Formula	Space group	Case	Functional	Result	expt.
HAlO2	-	sheet	DFT (PBEsol)	lattice constant a 2.890 Å; lattice constant b 3.674 Å; height between the outermost atoms 5.276 Å	-
BaZrAl4Ge4	P2/m	-	DFT (PBE)	lattice constant a 7.016 Å; lattice constant b 4.251 Å; lattice constant c 7.386 Å; density 4.726 g/cm³; mean distance to the nearest neighbour 2.631 Å; β of the conventional cell 90.59 °	-
ε-FeSi-type nickel monosilicide	-	-	DFT (PBE)	lattice constant a 4.518 Å; density 6.248 g/cm³; mean distance to the nearest neighbour 2.366 Å; shortest distance between two atoms 2.366 Å	NiSi (Pnma): density 5.927 g/cm³ (X-ray)
tungsten disulfide	-	As_S in a sheet, 1 in 24	DFT (r2SCAN)	lattice constant a 3.186 Å; height between the outermost atoms 3.360 Å; mean distance from the doped site to its 3 nearest neighbours 2.565 Å; change in area per atom 0.220 %	-
In4Te2SeS	Cm	-	PBE+D3(BJ)	lattice constant a 16.92 Å; lattice constant b 4.132 Å; lattice constant c 7.152 Å; density 5.538 g/cm³; mean distance to the nearest neighbour 2.704 Å; β of the conventional cell 98.02 °	-
ReSSe	P-1	Cl_S (site 1 of 2), 25% Cl	PBE+D3(BJ)	lattice constant a 6.509 Å; lattice constant b 6.595 Å; lattice constant c 6.985 Å; mean distance from the doped site to its 3 nearest neighbours 2.615 Å; change in volume per atom 1.950 %	-
strontium nickel molybdate	I4/m	-	DFT (PBEsol)	lattice constant a 5.496 Å; lattice constant c 7.880 Å	a = 5.547, c = 7.897 Å (295 K, neutron powder diffraction)
NiCuAl2	P4/mmm	-	DFT (PBE)	lattice constant a 2.913 Å; lattice constant c 5.976 Å	-
Cu2SeTe	Pmm2	Ga_Cu (8-fold site), 1 in 16	PBE+D3(BJ)	lattice constant a 3.153 Å; lattice constant b 3.968 Å; lattice constant c 6.354 Å; mean distance from the doped site to its 8 nearest neighbours 2.651 Å; change in volume per atom 2.731 %	-
ScLuAl2O6	P-3m1	N_O (site 1 of 3), 1 in 18	DFT (r2SCAN)	lattice constant a 3.296 Å; lattice constant c 11.58 Å; mean distance from the doped site to its nearest neighbour 1.869 Å; change in volume per atom 0.742 %	-
ZrTa3C4	Pm-3m	-	DFT (PBEsol)	lattice constant a 4.491 Å	-
ZnSiCl6	-	freestanding sheet	DFT (r2SCAN)	lattice constant a 6.013 Å; mean distance to the nearest neighbour 2.252 Å; height between the outermost atoms 2.607 Å; mean distance from Si to its 6 nearest neighbours 2.224 Å	-
Hf2Zr2NbN5	R3m	-	DFT (PBE)	lattice constant a 3.218 Å; lattice constant c 39.17 Å	-
Al4P3Sb	P1	-	DFT (r2SCAN)	lattice constant a 3.990 Å; lattice constant b 6.915 Å; lattice constant c 6.922 Å	-
Ru3CoNi2Al6	P-3m1	-	DFT (PBEsol)	lattice constant a 4.123 Å; lattice constant c 10.08 Å	-
Zr3CN	R3c	O substituting for C, 1 in 6	DFT (r2SCAN)	lattice constant a 5.691 Å; lattice constant c 15.90 Å; mean distance from the doped site to its 6 nearest neighbours 2.320 Å; change in volume per atom -0.641 %	-
zinc-blende aluminum nitride	-	Ge_Al, 1 in 27	DFT (PBE)	lattice constant a 4.407 Å; mean distance from the doped site to its 4 nearest neighbours 1.904 Å; change in volume per atom 0.233 %	-
Zr5Ge3	P6_3/mcm	-	DFT (PBE)	lattice constant a 8.086 Å; lattice constant c 5.621 Å	a = 8.01 Å (D8_8)
HfZr3N4	P-6m2	O_N (next to 3 Hf and 3 Zr), 1 in 16	DFT (r2SCAN)	lattice constant a 3.171 Å; lattice constant c 10.96 Å; mean distance from the doped site to its 6 nearest neighbours 2.322 Å; change in volume per atom 0.008 %	-
WMoSe4	-	Ta_W in a sheet, 1 in 6	DFT (PBE)	lattice constant a 3.330 Å; lattice constant b 5.767 Å; height between the outermost atoms 3.384 Å; mean distance from the doped site to its 6 nearest neighbours 2.585 Å; change in area per atom 0.506 %	-
zirconium disilicide	Fddd	Ni_Si, 1 in 24	DFT (PBE)	lattice constant a 5.110 Å; lattice constant b 8.663 Å; lattice constant c 9.023 Å; mean distance from the doped site to its 14 nearest neighbours 2.950 Å; change in volume per atom -0.025 %	-
Ta4NbN5	P-6m2	Mo_Nb, 1 in 4	DFT (r2SCAN)	lattice constant a 2.936 Å; lattice constant c 14.39 Å; mean distance from the doped site to its 6 nearest neighbours 2.218 Å; change in volume per atom -0.401 %	-
Ba2Zr6BCl17	I4/m	S_Cl (site 4 of 4), 1 in 17	DFT (PBEsol)	lattice constant a 11.55 Å; lattice constant c 9.742 Å; mean distance from the doped site to its 2 nearest neighbours 2.461 Å; change in volume per atom -0.311 %	-
InCoO3	P6_3/mmc	Mg_Co, 1 in 6	DFT (PBE)	lattice constant a 3.340 Å; lattice constant c 12.01 Å; mean distance from the doped site to its 5 nearest neighbours 2.057 Å; change in volume per atom 1.417 %	-
titanium arsenide	P6_3/mmc	-	DFT (PBEsol)	lattice constant a 3.598 Å; lattice constant c 11.97 Å; density 6.080 g/cm³; mean distance to the nearest neighbour 2.533 Å; shortest distance between two atoms 2.505 Å	a = 3.642, c = 12.064 Å (α, TiAs type, 298 K)
Au2P3	C2/m	Se_P (3-fold site), 1 in 18	DFT (r2SCAN)	lattice constant a 5.908 Å; lattice constant b 14.47 Å; lattice constant c 4.785 Å; mean distance from the doped site to its 3 nearest neighbours 2.392 Å; change in volume per atom 1.565 %	-
TiTaCN	R3m	B_C, 1 in 7	DFT (r2SCAN)	lattice constant a 3.088 Å; lattice constant c 15.21 Å; mean distance from the doped site to its 6 nearest neighbours 2.178 Å; change in volume per atom 0.635 %	-
copper cobalt sulfide	Fd-3m	Si_Co, 12.5% Si	DFT (r2SCAN)	lattice constant a 9.456 Å; mean distance from the doped site to its 6 nearest neighbours 2.287 Å; change in volume per atom 1.012 %	-
PtPdSi2	Pmc2_1	Sn_Si (next to 2 Pd, 4 Pt and 2 Si), under +2.4% of biaxial strain in the (010) plane (on the ordered crystal's own axes), 6.25% Sn	DFT (PBE)	lattice constant a 3.642 Å; lattice constant b 6.018 Å; lattice constant c 5.759 Å; mean distance from the doped site to its 8 nearest neighbours 2.785 Å; change in volume per atom 1.244 %	-
CoNiCu	Imm2	-	DFT (PBEsol)	lattice constant a 2.459 Å; lattice constant b 3.520 Å; lattice constant c 7.412 Å; density 9.378 g/cm³; mean distance to the nearest neighbour 2.450 Å; shortest distance between two atoms 2.449 Å	-
rhombohedral antimony selenide	-	-	PBE+D3(BJ)	lattice constant a 4.020 Å; lattice constant c 28.01 Å; density 6.104 g/cm³; mean distance to the nearest neighbour 2.833 Å; mean spacing of the layers 9.337 Å	Sb2Se3 (R-3m): a = 4.02 Å (film, 15 nm, RHEED); Sb2Se3 (orthorhombic, Pnma): density 5.81 g/cm³ (298 K)
MnFe2Al	Immm	Ni_Fe, under +0.75% of biaxial strain in the (100) plane ({110} on the underlying cubic axes), 1 in 16	DFT (PBEsol)	lattice constant a 3.950 Å; lattice constant b 3.990 Å; lattice constant c 5.628 Å; mean distance from the doped site to its 8 nearest neighbours 2.444 Å; change in volume per atom 0.149 %	-